{"formula": "NbBiO4", "sg": "Cmc21, No. 36", "case": "+2.25% uniaxial deformation along [010]", "expt.": "unstrained NbBiO4 (P-1): volume = 13.55 Å³/atom (diffraction)", "xc": "PBEsol", "average volume per atom [Å3/atom]": 14.0}
{"formula": "GaLuRb2Br6", "sg": "R-3, No. 148", "xc": "PBEsol", "average volume per atom [Å3/atom]": 34.9}
{"formula": "orthorhombic perovskite InYO3", "case": "ε_biax = +1.6% in the (010) plane", "expt.": "unstrained InYO3 (P63cm): volume = 13.86 Å³/atom (diffraction)", "xc": "PET-OMat-S+D3(BJ) (machine-learned potential)", "average volume per atom [Å3/atom]": 13.2}
{"formula": "Ti2CSi", "sg": "P63/mmc", "xc": "PET-OMAD-S (machine-learned potential)", "average volume per atom [Å3/atom]": 12.6}
{"formula": "Li3GdAs2", "sg": "P-3m1", "xc": "PET-OMat-S (machine-learned potential)", "average volume per atom [Å3/atom]": 17.9}
{"formula": "Ag3Ir", "sg": "Pm-3m, No. 221", "xc": "r²SCAN", "average volume per atom [Å3/atom]": 16.3}
{"formula": "NiYB2", "sg": "Amm2, No. 38", "xc": "HISS", "average volume per atom [Å3/atom]": 13.5}
{"formula": "CdCaSi", "sg": "P4/nmm, No. 129", "xc": "HSE06", "average volume per atom [Å3/atom]": 23.4}
{"formula": "InRbCs2F4", "sg": "P2/m, No. 10", "xc": "PBEsol", "average volume per atom [Å3/atom]": 23.7}
{"formula": "Hf2SrRa2O7", "sg": "I4/mmm, No. 139", "xc": "PBEsol", "average volume per atom [Å3/atom]": 15.8}
{"formula": "wolframite-type TaScO4", "case": "-2% uniaxial deformation along [010]", "xc": "r2SCAN+SOC", "average volume per atom [Å3/atom]": 11.5}
{"formula": "PtCu3", "sg": "Pm-3m", "case": "at 3 GPa", "xc": "EAM (force field)", "average volume per atom [Å3/atom]": 11.6}
{"formula": "TaV3CN", "sg": "Cm", "xc": "PBEsol", "average volume per atom [Å3/atom]": 11.3}
{"formula": "GaAl4N5", "sg": "I4/m", "case": "at 16 GPa", "xc": "r²SCAN", "average volume per atom [Å3/atom]": 8.0}
{"formula": "ordered Mg0.75Zn0.25O", "sg": "Pmmm, No. 47", "case": "at p = 4 GPa", "xc": "SCAN+rVV10", "average volume per atom [Å3/atom]": 9.1}
{"formula": "AlInCu2O4", "sg": "C2/m, No. 12", "xc": "r²SCAN", "average volume per atom [Å3/atom]": 11.8}